Calculated properties

With DFT-PBE, we obtain for low cristobalite (SiO$_{2}$) (+1% uniaxial deformation along [110]) a computed smallest direct gap of 6.706 eV. In experiments on unstrained SiO2 (P42/mnm), the optical gap is 8.75 eV (single crystal, 290 K, optical absorption threshold).

With HSE06@PBE, we obtain for γ-Si3N4 (Fd-3m) a computed smallest direct gap of 4.775 eV. Experimentally, it has a band gap of 5.05 eV.

Calculations on hexagonal WO3 (P6/mmm) with RPBE yield a computed smallest direct gap of 1.370 eV. As measured, WO3 (P21/c) has a smallest direct gap of 3.5 eV (direct optical gap, photoelectrochemical).

With GW (G₀W₀@PBE), we obtain for trigonal Al1 N2 Sc1 (P3m1) (at 9 gigapascals) a computed smallest direct gap of 4.545 eV.

Calculations on Cd3Se3O10 (P21) (-4.5% biaxial strain in the (010) plane) with PBE0@PBE yield a computed smallest direct gap of 5.749 eV. In experiments on unstrained Cd3Se3O10 (P21), the band gap is 4.39 eV (298 K, UV-vis diffuse reflectance).

With HSE06@PBE, we obtain for LaSiGeTaO8 (I-4m2) (+1.5% biaxial strain in the (100) plane) a computed smallest direct gap of 4.939 eV.

Calculations on monoclinic Al1 Ga1 In2 O6 (Cm) with HSE06@PBE yield a computed smallest direct gap of 3.467 eV.

With GW (G₀W₀@PBE), we obtain for YSc2InN4 (Pmm2) a computed smallest direct gap of 1.393 eV.

Calculations on rhombohedral Ge1 Mg2 O6 Si1 (R3) ((0001) in-plane biaxial strain of +1.5%) with GLLB-SC yield a computed smallest direct gap of 7.512 eV.

Calculations on monoclinic Ge1 Si3 (Cm) with hybrid DFT (HSE06) yield a computed smallest direct gap of 1.178 eV.

Calculations on trigonal Al8 S3 Se5 (P3m1) with HSE06@PBE yield a computed smallest direct gap of 3.104 eV.

With hybrid DFT (HSE06), we obtain for monoclinic In1 N4 Sc1 Y2 (P2/m) ((001) in-plane biaxial strain of -2.4%) a computed smallest direct gap of 1.731 eV.

Calculations on MoSeTe (R3m) (-2.4% biaxial strain in the (0001) plane) with HSE06@PBE yield a computed smallest direct gap of 1.783 eV.

Calculations on tetragonal Hf1 O7 Sr3 Ti1 (I4mm) ((001) in-plane biaxial strain of -2.4%) with PBE0 yield a computed smallest direct gap of 4.463 eV.

With PBE0+D3(BJ)-ATM, we obtain for xenotime YPO$_{4}$ (I4$_{1}$/amd) a computed smallest direct gap of 8.537 eV. When it is measured, the optical gap is 8.55 eV (powder, 7 K, exciton peak in VUV luminescence excitation spectrum).

Calculations on rhombohedral Ga1 In1 Se2 (R3m) ((0001) biaxial strain, ε$_{∥}$ = -2.4%, ε$_{⊥}$ = 0) with DFT (LDA) yield a computed smallest direct gap of 0.688 eV.